DFT results

DFT-LDA gives SiTe2 (P-3m1) an atomic volume of 26.2 Å3/atom.
In experiments on As (R-3m), the bulk modulus is 59 GPa. DFT (PBE) predicts that simple cubic As has a B0 of 79 GPa.
In the lab, Te (P3121) at ambient pressure shows a band gap of 0.33 eV (0 K). PBE+D3 gives trigonal Te (P3₁21, #152) (at a pressure of 1.5 GPa) a calculated bandgap energy of 0.00 eV.
As measured, Ta2O5 (Pmmm) has a volume of 12.73 Å³/atom (diffraction). MACE-MPA-0+D3(BJ) (machine-learned potential) predicts that orthorhombic Ta₂O₅ (Pbam, #55) (remark: doubtful: it relaxed to a cell whose proportions differ from the given one's by over 8%) has an atomic volume of 16.6 Å3/atom.
DFT (PBEsol) predicts that CuZn2GaSe4 (R3m) has an atomic volume of 22.3 Å3/atom.
DFT (PBE) gives trigonal Ga₂Al₃BN₆ (P3m1, #156) an atomic volume of 10.3 Å3/atom.
PBE+D3(BJ) predicts that tetragonal LiAlSn₂P₄ (I4̄, #82) has a me* of 0.24 m0.
Experiment gives LaFeO3 (orthorhombic perovskite, Pnma) an ordered moment of 4.6 μB (for Fe). DFT (PBEsol) predicts that orthorhombic LaFeO₃ (Imma, #74) has a density of states N(E) averaged over approximately EF ± 0.2 eV of 0.542 states/eV per atom, a DOS spin polarization near EF of -63.76 % and a largest local magnetic moment (spin contribution) of 2.611 Bohr magnetons.
DFT (PBEsol) gives CoNi3Si8 (Cmmm) (+1% biaxial strain in the (001) plane, other dimensions held) a density of states N(E) averaged over approximately EF ± 0.4 eV of 0.209 states/eV per atom, an elastic strain energy of 3.044 meV/atom and a mean in-plane stress σ∥ (positive = tensile) of 3.743 GPa.
DFT (PBEsol) predicts that Pb2NbZrO6 (P4/mmm) has an E_f of -2.30 eV/atom.
PBE+D3 predicts that tetragonal KLaSn₂O₆ (P4/mmm, #123) has a directionally averaged hole effective mass (harmonic mean) of 1.775 m0.
Measurements on unstrained Cu2O (Pn-3m) find a volume of 12.97 Å³/atom (diffraction). DFT (PBE) predicts that Cu2O (Pn-3m) (+3% uniaxial strain along [111]) has an atomic volume of 13.3 Å3/atom.